{"formula": "Ga2SeTe2", "case": "sheet", "xc": "HSE06 hybrid DFT", "remark": "doubtful: this k-mesh is coarse for a metal", "vacuum work function [eV]": 5.20}
{"formula": "CaLaAuSi3", "sg": "Amm2", "case": "-1.5% biaxial strain in the (001) plane", "xc": "CHGNet 0.3.0 (machine-learned potential)", "volume per atom [Å³ per atom]": 21.8}
{"formula": "wurtzite gallium nitride", "sg": "P63mc", "xc": "GGA-PBE", "remark": "without LO-TO splitting", "ω_max(Γ) [cm⁻¹]": 659, "experiment": "highest zone-centre phonon 692 cm⁻¹ (300 K, inelastic x-ray scattering)"}
{"formula": "TiSnS4", "case": "2D sheet", "xc": "GGA-PBE", "vacuum work function [eV]": 6.25}